{"compound": "IrNiSi₄", "space_group": "R3̄m", "system": "+1.6% axial strain in the [0001] direction", "method": "PET-OMAD-S (machine-learned potential)", "volume [Å³/atom]": 14.2}
{"compound": "EuNi4Sb2", "space_group": "P42/mnm", "method": "HSE12s", "remark": "doubtful: it includes the strain energy of another functional's geometry", "relative energy vs. the R3̄m polymorph [meV per atom]": -110.1}
{"compound": "SrSiVSbO₈", "space_group": "P3", "method": "r2SCAN", "ΔE_f [eV/atom]": -2.36}
{"compound": "In₄AlGa₅As₈Bi₂", "space_group": "C2", "method": "r2SCAN", "minimum distance from As to its nearest neighbors [Å]": 2.491, "distance from As to its farthest first-shell neighbor [Å]": 2.641}
{"compound": "SrPtCu₄", "space_group": "P6̄m2", "method": "r2SCAN", "ΔE_f [eV/atom]": -0.26}
{"compound": "CsCl-type ruthenium monoaluminide", "system": "(110) plane strained biaxially by +0.8%", "method": "HSE06", "theoretical E_g [eV]": 0.00, "observed": "unstrained RuAl (Pm-3m): band gap = 0 eV (metallic, no gap)"}
{"compound": "CoPt₂Cu", "space_group": "P4/mmm", "method": "EAM (force field)", "bulk modulus [GPa]": 214}
{"compound": "TiSHCl", "space_group": "R3m", "system": "-0.8% biaxial strain in the (0001) plane", "method": "r2SCAN+D3(BJ)", "electron effective mass [m₀]": 1.53}
{"compound": "Ca3GeO5", "space_group": "I4/mcm", "method": "rigid-ion Morse (force field)", "lowest Γ-point phonon frequency excluding acoustic modes (imaginary reported as negative) [cm⁻¹]": -112.3}
{"compound": "In₅GaN₂As₄", "space_group": "Cm", "system": "(010)-plane biaxial strain: -3%, cell clamped out of plane", "method": "PBEsol", "ΔE vs. the undeformed cell [meV per atom]": 20.90, "mean in-plane normal stress in the tension-positive convention [GPa]": -5.039}
{"compound": "elemental ruthenium", "system": "(0001) plane strained biaxially by -0.8%", "method": "CHGNet 0.3.0 (machine-learned potential)", "lowest Γ-point phonon frequency excluding acoustic modes (imaginary reported as negative) [cm⁻¹]": 56.14}
{"compound": "Bi6S2Te7", "space_group": "C2/m", "method": "LDA", "theoretical E_g^dir [eV]": 0.330}
{"compound": "Cu₂RhAl₃", "space_group": "P4/mmm", "method": "AM05", "near-Fermi-level density of states (DOS, window half-width ≈ 0.2 eV) [states/eV per atom]": 0.350}
{"compound": "Cu₂TiSeTe₂", "space_group": "Cmc2₁", "method": "r2SCAN", "ΔE_f [eV/atom]": -0.48}
{"compound": "MgHg₃Se₂Te₂", "space_group": "Cmm2", "method": "PBEsol+U", "theoretical E_g [eV]": 0.00}
{"compound": "caesium hydride", "space_group": "Pm3̄m", "system": "(111) plane strained biaxially by +3%", "method": "PET-OMAD-S (machine-learned potential)", "volume [Å³/atom]": 27.0, "observed": "unstrained CsH (Fm-3m): volume = 32.40 Å³/atom (diffraction)"}